Simulation summary

| Crystal | Space group | Case | Functional | Calculated band gap [eV] | experiment |
|---|---|---|---|---|---|
| KTO | Pm-3m, no. 221 | +1.2% axial strain in the [001] direction | DFT-HSE06 | 3.5 | unstrained KTaO3 (perovskite, cubic, Pm-3m): band gap = 3.62 eV (286 K, second of two analyses, Faraday effect) |
| Ag2HgGeS3Te | Cm | +1.5% biaxial strain in the (001) plane | DFT-HSE06 | 0.8 | - |
| Au2 Zn3 | R-3m, no. 166 | - | DFT-HSE06 | 0.0 | - |
| Cu2 Mn1 Pt1 | I4/mmm, no. 139 | +3% axial strain in the [110] direction | DFT-HSE06 | 0.0 | - |
| alpha-PbO2-type germania | Pbcn, no. 60 | - | DD-RSH-CAM | 5.6 | GeO2 (rutile, P42/mnm): band gap = 4.68 eV (10 K, optical absorption) |
| Y2LuAlO | P4/mmm | at 15 GPa | DFT-HSE06 | 0.0 | - |
| Al1 P1 Si1 | P3m1, no. 156 | uniaxially strained by -4.5% along [0001], zero transverse strain | evGW0@PBEsol | 1.3 | - |
| lithium iodide | P-3m1, no. 164 | +0.5% axial strain in the [1-100] direction | DD-r²SCANH | 6.7 | unstrained LiI (NaCl structure, Fm-3m): band gap = 6.1 eV |
| Cu2 S2 Se2 Si1 Zn1 | Fmm2, no. 42 | under biaxial strain of -1% in the (001) plane | DFT-r2SCAN | 1.3 | - |
| Ag1 Br1 I2 Sr1 | C2, no. 5 | - | GW (G0W0@r²SCAN) | 4.3 | - |
| Na2PdF6 | P-3m1 | at 5 GPa | DFT-r2SCAN | 2.3 | - |
| 2H-molybdenum ditelluride | P6₃/mmc, no. 194 | shear strain of +1.5% between the [1-100] and [0001] directions | DFT-HSE06 | 1.2 | unstrained MoTe2 (P63/mmc): band gap = 0.94 eV (room-temperature photoluminescence) |
| GaAl3BP5 | R3m | +2% biaxial strain in the (0001) plane, other dimensions held | DD-PBE0 | 1.4 | - |
| molybdenum diphosphide | Cmc2₁, no. 36 | -1.5% axial strain in the [100] direction | DFT-HSE06 | 0.0 | unstrained MoP2 (orthorhombic Cmc21): band gap = 0 eV (metallic, no gap) |
| Hg1 Se4 Zn3 | R3m, no. 160 | lattice parameters set to HgZn₃S₄ values | DFT-HSE06 | 1.6 | - |
| tetragonal barium peroxide | - | uniaxially strained by +1.5% along [110], zero transverse strain | SCAN0 | 4.8 | - |
| B2 N1 P1 | P-4m2, no. 115 | 2 GPa | DFT (LDA) | 0.5 | - |
| B2 C1 S1 | I-42d, no. 122 | - | DFT-HSE06 | 2.2 | - |
| O7 Sc3 Ta1 | C222₁, no. 20 | - | evGW0@r²SCAN | 5.6 | - |
| Ag1 Au1 In2 | Amm2, no. 38 | - | DFT-r2SCAN | 0.0 | - |
| Al2 Ga3 N1 P4 | R3m, no. 160 | - | LC-ωPBE | 5.0 | - |
| Pd1 Rh1 Y2 | P4/mmm, no. 123 | - | DFT-PBEsol | 0.0 | - |
| lithium hexafluorotantalate | Fm-3m, no. 225 | - | DFT-HSE06 | 8.4 | - |
| Al1 Ir1 Os1 Zr1 | F-43m, no. 216 | lattice parameters set to TiOsIrAl values | DFT-PBEsol | 0.4 | - |